DFT results

PbF2 (No. 225)
functional: revPBE+D3
cell length a: 6.000 Å
measured: a = 5.951 Å (cubic, single crystal)

KGaSnSe4 (No. 23)
functional: HSE06
cell length a: 6.483 Å
unit-cell edge length b: 8.488 Å
cell length c: 8.420 Å

kalininite (ZnCr2S4)
functional: r²SCAN-L
cell length a: 9.997 Å
measured: a = 9.983 Å (cubic spinel, powder, 300 K, X-ray diffraction)

K3Ta2AsS11 (No. 9)
functional: MS2
cell length a: 14.371 Å
unit-cell edge length b: 12.756 Å
cell length c: 9.611 Å
lattice angle β: 99.38 deg

PbHfO3 (No. 55)
functional: PBE0
cell length a: 5.883 Å
unit-cell edge length b: 11.737 Å
cell length c: 8.193 Å
measured: a = 5.858, b = 11.722, c = 8.225 Å (diffraction, on the paper's own axes)

Pr2Te4O11 (No. 15)
functional: vdW-DF-cx
cell length a: 12.668 Å
unit-cell edge length b: 5.217 Å
cell length c: 16.285 Å
lattice angle β: 106.45 deg

LaNiC2 (No. 38)
functional: B3LYP
cell length a: 4.029 Å
unit-cell edge length b: 4.576 Å
cell length c: 6.253 Å
measured: a = 3.956, b = 4.563, c = 6.204 Å (on the paper's own axes)

Ba2BiInS5 (Cmc21)
functional: HSE06
cell length a: 4.165 Å
unit-cell edge length b: 18.522 Å
cell length c: 12.905 Å
measured: a = 4.253, b = 18.252, c = 12.685 Å (293 K, diffraction, on the paper's own axes)

MnWO4 (No. 13)
functional: BLYP
cell length a: 4.835 Å
unit-cell edge length b: 5.896 Å
cell length c: 5.066 Å
lattice angle β: 91.07 deg
measured: a = 4.824, b = 5.75, c = 4.99 Å (on the paper's own axes)

rock salt PbSe
functional: optB88-vdW
cell length a: 6.202 Å
measured: a = 6.124 Å

β-SrCN2
functional: HSE06
cell length a: 3.983 Å
cell length c: 15.060 Å
measured: a = 3.973, c = 15.028 Å (293 K, diffraction)

Cu2MnAl Heusler alloy (Fm-3m)
functional: PBEsol
cell length a: 5.845 Å
measured: a = 5.98 Å (cF16)

cubic Laves phase PrPt2
functional: PBE
cell length a: 7.834 Å
measured: a = 7.709 Å

paramelaconite (Cu4O3)
functional: r2SCAN
cell length a: 5.799 Å
cell length c: 9.846 Å
measured: a = 5.84, c = 9.93 Å (paramelaconite, tetragonal)

cubic ZrO2 (No. 225)
functional: PBEsol
cell length a: 5.064 Å
measured: a = 5.27 Å (cubic fluorite, high-temperature phase)

CuF (F-43m)
functional: PBE
cell length a: 4.877 Å